{"compound": "Ba2InO3F (100) surface", "space_group": "P4/nmm, No. 129", "system": "4.2-Å-thick slab", "method": "sX-LDA", "computed band gap [eV]": 2.9, "experiment": "bulk Ba2InO3F (P4/nmm): band gap 4.28 eV (powder, diffuse reflectance)"}
{"compound": "CaZn2Si2", "space_group": "I4/mmm, No. 139", "method": "r2SCAN+D3(BJ)-ATM", "computed band gap [eV]": 0.0}
{"compound": "CaMg4Ge3", "space_group": "P4/mmm", "method": "revTPSS", "computed band gap [eV]": 0.0}
{"compound": "AlIn2Se3", "space_group": "P1, No. 1", "method": "HSE06+D3", "computed band gap [eV]": 1.8}
{"compound": "Nb2Te3", "space_group": "P21/m", "system": "(010) surface, 8.9 Å film", "method": "HSE06", "computed band gap [eV]": 0.0}
{"compound": "Y6Sb5Se (010) surface", "space_group": "C2/m, No. 12", "system": "12.8-Å-thick slab", "method": "GGA-PBEsol", "computed band gap [eV]": 0.0}
{"compound": "Ca2Rh", "space_group": "Fm-3m", "system": "(111) surface, 15.7 Å film", "method": "GGA-PBEsol", "computed band gap [eV]": 0.0}
{"compound": "YNi4As2", "space_group": "P42/mnm", "system": "(001) surface, 3.7 Å film", "method": "HSE06", "computed band gap [eV]": 0.0}
{"compound": "La2AgSn2", "space_group": "P4/mbm, No. 127", "method": "HSE06", "computed band gap [eV]": 0.0}
{"compound": "molybdenum(VI) tetrachloride oxide (MoOCl4)", "space_group": "I4, No. 79", "method": "HSE06", "computed band gap [eV]": 2.2}
{"compound": "Co2Pt", "space_group": "I4/mmm", "method": "GGA-PBEsol", "computed band gap [eV]": 0.0}
{"compound": "BaAlAs2O8", "space_group": "P-3m1, No. 164", "method": "HISS+SOC", "computed band gap [eV]": 0.0}